First-principles data

With HSE06 hybrid DFT, we obtain for trigonal Co5Pd (space group P-3m1, no. 164) (remark: doubtful: the run may have ended in a false, metastable or unconverged electronic or spin state) a net moment of 1.67 μB per atom.
Calculations on the (001) surface of CaPd4P2 (space group P42/mnm) (3.7 Å film) with r2SCAN meta-GGA yield a density of states within about 0.2 eV of the Fermi level of 0.415 states/eV per atom.
Calculations on a cesium-on-barium substitution (Cs_Ba) in cubic BaFeO3 (1 in 8) with BEEF-vdW (remark: doubtful: it includes the strain energy of another functional's geometry) yield a substitution energy of 5.66 eV.
With optB88-vdW, we obtain for the (001) surface of orthorhombic Cs2PdH2 (space group Pnnm, no. 58) (16.3 Å film) an ionization potential of 3.08 eV.
Calculations on LiNb3O8 (space group P21/c) with r2SCAN meta-GGA yield a static permittivity of 34.6. Experiment gives it a static permittivity of 34.
With BLYP, we obtain for neutral copper on the hafnium site (Cu_Hf) (8-fold site) in tetragonal Hf5Cu3 (space group P4/mmm, no. 123) (32-atom cell, Hf-rich) (remark: doubtful: it includes the strain energy of another functional's geometry) a defect formation energy of 0.62 eV.
With MS1, we obtain for the (110) surface of Heusler NbNi2Ga (space group Fm-3m, no. 225) (8.4 Å film) a calculated band gap of 0.00 eV. In the lab, bulk NbNi2Ga (Fm-3m) shows a band gap of 0 eV (a metal, no gap).
With r2SCAN+SOC, we obtain for triclinic BaAu2SiS3Se (space group P1, no. 1) (remark: doubtful: it includes the strain energy of another functional's geometry) an energy of formation of -0.97 eV per atom.
With r2SCAN meta-GGA, we obtain for a gallium-on-cobalt substitution (Ga_Co) (next to 1 Cu, 1 In and 6 Sb) in trigonal In3Cu2Co2Sb3 (space group P3m1, no. 156) (1 in 6) a density of states within about 0.4 eV of the Fermi level of 0.456 states/eV per atom.
Calculations on the (100) surface of tetragonal Cd2SnGeAs4 (space group I-42m, no. 121) (5.9 Å film) with r2SCAN+D3(BJ)-ATM yield an ionization potential of 5.28 eV.
With DFT (PBEsol), we obtain for a neutral missing hafnium atom (v_Hf) (3-fold site) in hexagonal Hf3SnN2 (space group P63/mmc, no. 194) (36-atom cell) a density of states within about 0.4 eV of the Fermi level of 0.358 states/eV per atom.
With r2SCAN+D3(BJ), we obtain for the (11-20) surface of trigonal MgScCu2Ga2 (space group P-3m1, no. 164) (4.2 Å film) a density of states within about 0.2 eV of the Fermi level of 0.570 states/eV per atom.
Calculations on a neutral missing titanium atom (v_Ti) in tetragonal Ti2Pt9Zn (space group P4/mmm, no. 123) (24-atom cell, from the pure elements) with r2SCAN+D3(BJ)-ATM yield a defect formation energy of 4.68 eV.
Calculations on Ca4HfNb3N8 (space group R-3m) with r2SCAN meta-GGA yield an energy of formation of -1.48 eV per atom.
Calculations on the (110) surface of monoclinic Cs3BP2 (space group C2/c, no. 15) (19.8 Å film) with DFT-LDA (remark: doubtful: it includes the strain energy of another functional's geometry) yield a surface energy of 0.28 J/m².
Calculations on cubic PdPt3Sn8 (space group Pm-3m, no. 221) with PET-MAD-S 1.6 (machine-learned potential) yield a bulk modulus of 79 GPa.